Within r²SCAN+rVV10, trigonal Cl7 Se1 Zr3 (P3m1) is found to have a V/N of 25.5 A^3/atom.
As measured, Rb4CdV5O15Cl (P4) has a volume of 17.76 Å³/atom (diffraction). Rb4CdV5O15Cl (P4) was studied in r²SCAN, where its V/N equals 17.9 A^3/atom.
In experiments on NaNbO3 (R-3), the volume is 12.83 Å³/atom (diffraction). Within r²SCAN, ilmenite-type sodium niobate is found to have a V/N of 12.8 A^3/atom.
orthorhombic S1 Sc2 Zn1 (Cmcm) was studied in r²SCAN, where its V/N equals 18.5 A^3/atom.
monoclinic Bi2 Ge2 O7 (C2/m) was studied in r²SCAN, where its V/N equals 14.8 A^3/atom.
Within r²SCAN, cubic Ge1 Pt1 Rh1 (F-43m) is found to have a V/N of 15.9 A^3/atom.
Within r²SCAN, SrRh6Se8 (R-3) is found to have a V/N of 20.4 A^3/atom.
tetragonal Cr1 Pd3 (I4/mmm) was studied in r²SCAN, where its V/N equals 14.7 A^3/atom.
Within r²SCAN+rVV10, orthorhombic As1 Bi1 Cu2 Rb4 (Amm2) is found to have a V/N of 33.5 A^3/atom.
ErAlTeO6 (P-31c) was studied in r²SCAN, where its V/N equals 11.6 A^3/atom.
Within r²SCAN, tetragonal Rh1 Ru1 Si2 Sr2 (P-4m2) is found to have a V/N of 24.8 A^3/atom.
tetragonal As1 Sc2 (P4/nmm) was studied in r²SCAN, where its V/N equals 19.9 A^3/atom.